First-principles data

When TlNb2VO8 in C2/c is calculated with PBE+U, the largest atomic spin magnetic moment is 1.850 Bohr magnetons.
When LiMg2Pt in Fm-3m (+1% biaxial strain in the (001) plane) is calculated with revPBE, the calculated energy band gap is 0.0 eV.
We ran DFT (PBEsol) on Cs2YAsSe in P-6m2 (+2.4% uniaxial strain along [11-20]) and found that its E(ε) − E(0) is 0.271 meV/atom and its uniaxial tensile stress (negative in compression) is 0.078 GPa.
We ran DFT (PBE) on 2H-Si and found that its volume per atom is 21 Å³ per atom. Experimentally, Si (Fd-3m) has a volume of 20.02 Å³/atom (diffraction).
When HgCuAs in P4/nmm (at 1.5 GPa) is calculated with PBE+SOC, the volume per atom is 18 Å³ per atom.
We ran rev-vdW-DF2 on GaP in P63/mmc and found that its B_0 is 39 GPa. In experiments on GaP (cubic, F-43m), the bulk modulus is 89 GPa.
When VTaS₅ in C2/m, No. 12 is calculated with DFT (PBE), the volume per atom is 29 Å³ per atom.
We ran r²SCAN+rVV10 on WTa₂CN₂ in Amm2, No. 38 (-1.5% uniaxial strain along [010]) and found that its volume per atom is 11 Å³ per atom.